Relaxed structures from a DFT study of Cr on C's site in SiC (F-43m); Cr relaxed off the site, like an interstitial beside a vacancy

They can include metastable forms, forms that only their symmetry keeps from distorting, and reference structures, such as a clean host or a free molecule. Many lattices were held, and may come from another functional.

A supercell with the defect (31 C, 1 Cr and 32 Si atoms, charge +2, net moment 2 μB), relaxed in r2SCAN:
64
Lattice="0 8.7081 0 -8.7081 0 0 0 0 8.7081" pbc="T T T"
C -3.258 1.078 1.079
C -5.438 3.28 1.087
C -1.152 3.302 1.065
C -7.63 5.445 1.079
C -3.266 5.442 1.08
C -5.404 7.549 1.063
C -1.068 7.639 1.107
Cr -6.734 1.941 1.975
Si -4.262 2.19 2.167
Si -0.215 2.241 2.218
Si -6.528 4.444 2.181
Si -2.202 4.377 2.176
Si -4.326 6.508 2.178
Si -0.018 6.511 2.183
Si -6.467 8.449 2.242
Si -2.188 8.697 2.184
C -5.444 1.056 3.265
C -1.138 1.073 3.295
C -7.621 3.28 3.271
C -3.263 3.273 3.278
C -5.43 5.449 3.278
C -1.107 5.44 3.263
C -7.646 7.549 3.304
C -3.265 7.611 3.264
Si -6.542 2.19 4.446
Si -2.195 2.176 4.378
Si -4.348 4.361 4.361
Si -0.032 4.369 4.358
Si -6.531 6.508 4.383
Si -2.177 6.533 4.364
Si -4.339 8.677 4.369
Si -0.006 8.701 4.354
C -3.262 1.08 5.447
C -5.43 3.273 5.446
C -1.099 3.266 5.437
C -7.629 5.442 5.443
C -3.264 5.446 5.445
C -5.445 7.611 5.444
C -1.085 7.624 5.449
C -7.629 1.078 5.45
Si -4.331 2.176 6.513
Si -0.016 2.185 6.514
Si -6.533 4.377 6.507
Si -2.177 4.365 6.532
Si -4.345 6.533 6.532
Si -0.007 6.538 6.538
Si -6.525 8.697 6.52
Si -2.168 8.702 6.54
C -5.414 1.073 7.571
C -1.068 1.108 7.641
C -7.644 3.302 7.556
C -3.271 3.266 7.61
C -5.446 5.44 7.602
C -1.086 5.45 7.622
C -7.602 7.639 7.641
C -3.259 7.624 7.624
Si -6.491 2.241 8.493
Si -2.194 2.185 8.693
Si -4.35 4.369 8.677
Si -0.008 4.354 8.701
Si -6.526 6.511 8.691
Si -2.17 6.538 8.701
Si -4.354 8.701 8.703
Si -0.003 8.704 8.705

A supercell with the defect (107 C, 1 Cr and 108 Si atoms, charge +2, net moment 2 μB), relaxed in r2SCAN:
216
Lattice="0 13.0622 0 -13.0622 0 0 0 0 13.0622" pbc="T T T"
Si -0.001 8.705 -0.001
Si -2.171 10.891 0
Si -4.357 13.06 -0.001
C -7.606 1.079 1.077
C -3.271 1.088 1.09
C -9.799 3.263 1.056
C -5.444 3.266 1.085
C -1.143 3.301 1.076
C -7.622 5.44 1.081
C -11.983 5.456 1.077
C -3.281 5.456 1.085
C -9.796 7.618 1.085
C -5.44 7.622 1.085
C -1.094 7.621 1.087
C -11.974 9.791 1.09
C -7.606 9.781 1.085
C -3.258 9.804 1.091
C -9.761 11.919 1.076
C -5.441 11.968 1.087
C -1.065 11.997 1.115
Cr -11.095 1.968 1.934
Si -8.61 2.166 2.188
Si -4.361 2.179 2.179
Si -0.224 2.221 2.247
Si -6.521 4.365 2.169
Si -2.215 4.382 2.183
Si -10.897 4.452 2.188
Si -8.697 6.541 2.169
Si -4.361 6.539 2.177
Si -0.013 6.544 2.179
Si -10.883 8.701 2.179
Si -6.523 8.701 2.177
Si -2.184 8.704 2.179
Si -8.68 10.847 2.183
Si -4.358 10.878 2.179
Si -0.009 10.853 2.189
Si -10.841 12.838 2.247
Si -6.518 13.049 2.179
Si -2.209 13.053 2.189
C -9.794 1.088 3.278
C -5.445 1.085 3.266
C -1.159 1.067 3.314
C -11.974 3.268 3.279
C -7.61 3.277 3.272
C -3.277 3.269 3.271
C -5.446 5.446 3.265
C -1.094 5.442 3.264
C -9.785 5.452 3.272
C -11.977 7.617 3.266
C -7.616 7.616 3.265
C -3.27 7.618 3.266
C -9.793 9.785 3.271
C -5.444 9.792 3.266
C -1.099 9.785 3.271
C -11.995 11.904 3.313
C -7.62 11.968 3.264
C -3.277 11.963 3.271
Si -6.522 2.171 4.363
Si -2.222 2.18 4.388
Si -8.702 4.36 4.362
Si -4.363 4.359 4.359
Si -0.035 4.36 4.374
Si -10.891 6.54 4.363
Si -6.529 6.533 4.356
Si -2.186 6.536 4.361
Si -8.703 8.698 4.359
Si -4.355 8.707 4.359
Si -0.006 8.701 4.361
Si -10.882 10.84 4.388
Si -6.526 10.876 4.361
Si -2.184 10.878 4.36
Si -8.702 13.028 4.374
Si -4.361 13.056 4.361
Si -0.012 13.05 4.365
Si -10.884 2.178 4.452
C -7.625 1.084 5.438
C -5.447 3.265 5.445
C -11.978 5.436 5.438
C -7.619 5.443 5.443
C -3.271 5.443 5.444
C -9.797 7.615 5.445
C -5.444 7.618 5.444
C -1.094 7.617 5.446
C -7.619 9.791 5.444
C -3.268 9.794 5.447
C -5.445 11.968 5.446
C -1.094 11.968 5.448
C -11.984 1.078 5.454
C -3.286 1.083 5.46
C -9.787 3.275 5.457
C -1.101 3.26 5.45
C -11.979 9.776 5.46
C -9.802 11.961 5.45
Si -8.698 2.173 6.542
Si -4.363 2.176 6.54
Si -0.014 2.177 6.545
Si -10.889 4.364 6.542
Si -6.529 4.357 6.532
Si -2.189 4.359 6.539
Si -8.705 6.533 6.532
Si -4.356 6.534 6.534
Si -0.009 6.535 6.535
Si -10.886 8.699 6.539
Si -6.528 8.706 6.534
Si -2.181 8.708 6.537
Si -8.703 10.873 6.538
Si -4.354 10.881 6.537
Si -0.005 10.877 6.537
Si -10.885 13.048 6.545
Si -6.527 13.053 6.535
Si -2.185 13.057 6.537
C -9.796 1.085 7.618
C -5.441 1.085 7.621
C -1.095 1.085 7.622
C -11.977 3.266 7.618
C -7.615 3.265 7.617
C -3.273 3.265 7.62
C -9.797 5.447 7.617
C -5.443 5.443 7.619
C -1.095 5.445 7.618
C -11.977 7.62 7.621
C -7.619 7.619 7.619
C -3.267 7.621 7.622
C -9.797 9.789 7.62
C -5.441 9.795 7.622
C -1.091 9.797 7.626
C -11.977 11.967 7.622
C -7.617 11.967 7.618
C -3.265 11.971 7.626
Si -10.883 2.179 8.7
Si -6.52 2.177 8.7
Si -2.185 2.178 8.703
Si -8.701 4.361 8.698
Si -4.355 4.358 8.707
Si -0.006 4.361 8.701
Si -10.885 6.542 8.7
Si -6.527 6.535 8.706
Si -2.18 6.536 8.709
Si -8.704 8.707 8.707
Si -4.352 8.71 8.71
Si -0.004 8.711 8.712
Si -10.884 10.877 8.703
Si -6.526 10.882 8.709
Si -2.177 10.885 8.713
Si -8.701 13.056 8.701
Si -4.351 13.058 8.712
Si -0.003 13.059 8.704
C -11.974 1.088 9.789
C -7.601 1.084 9.776
C -3.259 1.09 9.804
C -9.791 3.271 9.783
C -5.441 3.266 9.793
C -1.1 3.27 9.784
C -7.618 5.444 9.792
C -3.267 5.446 9.796
C -11.978 5.461 9.776
C -9.796 7.621 9.793
C -5.441 7.621 9.796
C -1.091 7.624 9.799
C -11.972 9.803 9.804
C -7.616 9.795 9.796
C -3.263 9.799 9.801
C -9.792 11.962 9.784
C -5.438 11.971 9.799
C -1.083 11.979 9.806
Si -8.672 2.182 10.837
Si -0.01 2.188 10.849
Si -10.879 4.39 10.837
Si -10.874 13.051 10.849
Si -4.356 2.179 10.88
Si -6.522 4.361 10.875
Si -2.183 4.359 10.879
Si -8.701 6.54 10.875
Si -4.352 6.537 10.882
Si -0.003 6.537 10.879
Si -10.883 8.706 10.88
Si -6.525 8.71 10.882
Si -2.177 8.713 10.886
Si -8.703 10.879 10.879
Si -4.349 10.885 10.886
Si -0.002 10.89 10.891
Si -6.525 13.059 10.879
Si -2.172 13.06 10.891
C -9.749 1.067 11.896
C -11.995 3.313 11.896
C -5.44 1.086 11.969
C -1.064 1.114 11.996
C -7.614 3.262 11.963
C -3.273 3.269 11.967
C -9.8 5.448 11.963
C -5.442 5.446 11.969
C -1.092 5.445 11.97
C -11.976 7.622 11.969
C -7.616 7.62 11.969
C -3.264 7.624 11.973
C -9.793 9.789 11.967
C -5.438 9.798 11.973
C -1.083 9.805 11.981
C -11.948 11.998 11.996
C -7.617 11.97 11.97
C -3.257 11.979 11.981
Si -10.815 2.247 12.793
Si -6.517 2.179 13.049
Si -8.69 4.372 13.025
Si -10.883 6.545 13.049
Si -2.204 2.186 13.056
Si -4.358 4.36 13.057
Si -0.009 4.362 13.051
Si -6.525 6.537 13.054
Si -2.183 6.536 13.059
Si -8.702 8.704 13.057
Si -4.35 8.712 13.06
Si -10.876 10.858 13.057
Si -6.526 10.879 13.059
Si -8.7 13.053 13.051
Si -0.002 13.06 13.057

A supercell with the defect (31 C, 1 Cr and 32 Si atoms, charge +2, net moment 2 μB), relaxed in HSE06 with r2SCAN's correction to the forces for the k-mesh:
64
Lattice="0 8.6873 0 -8.6873 0 0 0 0 8.6873" pbc="T T T"
C -3.251 1.073 1.076
C -5.427 3.27 1.084
C -1.151 3.292 1.062
C -7.614 5.43 1.075
C -3.259 5.427 1.076
C -5.393 7.528 1.06
C -1.066 7.62 1.105
Cr -6.711 1.941 1.978
Si -4.249 2.186 2.158
Si -0.212 2.236 2.209
Si -6.512 4.436 2.174
Si -2.196 4.366 2.168
Si -4.314 6.492 2.171
Si -0.017 6.494 2.176
Si -6.452 8.428 2.234
Si -2.183 8.676 2.177
C -5.434 1.05 3.255
C -1.135 1.069 3.286
C -7.605 3.27 3.262
C -3.255 3.263 3.271
C -5.418 5.436 3.271
C -1.106 5.425 3.255
C -7.629 7.528 3.296
C -3.259 7.591 3.256
Si -4.336 4.35 4.349
Si -0.03 4.358 4.345
Si -0.005 8.68 4.341
Si -6.527 2.186 4.437
Si -2.189 2.17 4.365
Si -6.515 6.492 4.371
Si -2.171 6.518 4.351
Si -4.329 8.657 4.357
C -7.613 1.073 5.438
C -3.255 1.075 5.434
C -5.418 3.263 5.434
C -1.098 3.256 5.424
C -7.613 5.427 5.43
C -3.257 5.431 5.432
C -5.433 7.591 5.43
C -1.084 7.604 5.436
Si -4.32 2.17 6.496
Si -0.016 2.179 6.497
Si -6.517 4.366 6.49
Si -2.171 4.354 6.515
Si -4.334 6.518 6.514
Si -0.006 6.522 6.521
Si -6.509 8.676 6.503
Si -2.163 8.681 6.523
C -7.628 3.292 7.538
C -5.404 1.069 7.554
C -1.065 1.103 7.624
C -3.265 3.256 7.591
C -5.435 5.425 7.583
C -1.085 5.435 7.604
C -7.585 7.62 7.624
C -3.253 7.604 7.606
Si -6.477 2.236 8.473
Si -2.189 2.179 8.67
Si -0.008 4.343 8.677
Si -4.34 4.358 8.655
Si -6.51 6.494 8.668
Si -2.165 6.522 8.679
Si -4.345 8.68 8.68
Si -0.006 8.679 8.68

A supercell with the defect (31 C, 1 Cr and 32 Si atoms, charge +2, net moment 2 μB), relaxed in PBEsol with r2SCAN's correction to the forces for the k-mesh:
64
Lattice="0 8.7165 0 -8.7165 0 0 0 0 8.7165" pbc="T T T"
C -3.264 1.075 1.076
C -5.44 3.266 1.072
C -1.144 3.29 1.066
C -3.273 5.443 1.082
C -7.644 5.458 1.075
C -5.429 7.578 1.071
C -1.08 7.637 1.105
Cr -6.666 2.069 2.053
Si -4.246 2.172 2.195
Si -0.186 2.205 2.201
Si -2.193 4.377 2.175
Si -6.535 4.478 2.18
Si -4.34 6.524 2.173
Si -0.014 6.525 2.184
Si -6.504 8.546 2.21
Si -2.196 8.7 2.183
C -5.428 1.078 3.29
C -1.144 1.065 3.29
C -7.646 3.266 3.278
C -3.259 3.283 3.282
C -1.097 5.441 3.265
C -5.436 5.458 3.283
C -7.647 7.578 3.29
C -3.272 7.609 3.265
Si -0.006 8.711 4.348
Si -2.195 2.175 4.374
Si -4.35 4.365 4.364
Si -0.034 4.362 4.372
Si -6.541 6.524 4.375
Si -2.177 6.535 4.364
Si -4.347 8.678 4.368
Si -6.519 2.172 4.468
C -3.273 1.078 5.446
C -1.106 3.26 5.447
C -7.637 5.443 5.445
C -5.453 7.609 5.447
C -1.088 7.628 5.45
C -7.642 1.075 5.454
C -5.436 3.283 5.46
C -3.268 5.448 5.451
Si -4.34 2.175 6.52
Si -0.015 2.183 6.52
Si -6.54 4.377 6.522
Si -2.179 4.364 6.535
Si -4.351 6.535 6.538
Si -0.011 6.538 6.535
Si -6.531 8.7 6.518
Si -2.179 8.705 6.536
C -5.428 1.065 7.574
C -1.079 1.102 7.639
C -7.652 3.29 7.574
C -3.271 3.26 7.613
C -5.453 5.441 7.621
C -1.089 5.449 7.629
C -7.613 7.637 7.638
C -3.269 7.628 7.63
Si -6.514 2.205 8.528
Si -2.195 2.183 8.7
Si -4.343 4.362 8.68
Si -0.008 4.352 8.707
Si -6.531 6.525 8.701
Si -2.179 6.538 8.704
Si -4.367 8.711 8.708
Si -0.039 8.678 8.676
